First-principles data

Cs2AgTaSe4 in Fddd
functional: PET-MAD-S 1.6 (machine-learned potential)
K0: 16 GPa

In2GaAl2As5 in R3m
functional: DFT (PBEsol)
V/N: 25 Å³ per atom

SiO2 in C2
functional: DFT-LDA
V/N: 17 Å³ per atom
measured: SiO2 (P3121): volume 12.62 Å³/atom (diffraction)

Co2IrSi3 in P4/mmm
functional: DFT-LDA
V/N: 11 Å³ per atom